Ba2YGaTe5 (space group #36)
functional: BEEF-vdW
calculated bandgap energy: 0.5 eV
expt.: band gap 1.08 eV (powder, diffuse reflectance)

Y2C electride (space group #166)
functional: rVV10
atomic volume: 23 Å^3/atom
expt.: volume 22.71 Å³/atom (diffraction)